Task: estimate the r2SCAN result for W2NiAl3 (R-3m).
Answer: volume 14 Å³/atom

Q: What does PET-OMat-S+D3(BJ) (machine-learned potential) give for SrRuCdH6 (No. 160)?
A: The volume is 11 Å³/atom.

Q: What does r2SCAN give for Au3Zn2Al (Cmmm) (at 7.5 GPa)?
A: The volume is 15 Å³/atom.

Q: What does MACE-MPA-0 (machine-learned potential) give for Cu2ZrAs2 (No. 164)?
A: The volume is 17 Å³/atom.

Task: estimate the PBEsol result for CdSnZn2Te4 (No. 12) (under biaxial strain of +2% in the (010) plane).
Answer: volume 26 Å³/atom

As measured, CO2 (Pa-3) has a volume of 14.82 Å³/atom (150 K, diffraction).
Task: estimate the r2SCAN result for CO2 (No. 72).
Answer: volume 8 Å³/atom

Q: What does r2SCAN give for Y2InCu3 (No. 99)?
A: The volume is 19 Å³/atom.

Q: What does BEEF-vdW give for Cs2Pt3Se4 (Fmmm)?
A: The volume is 32 Å³/atom.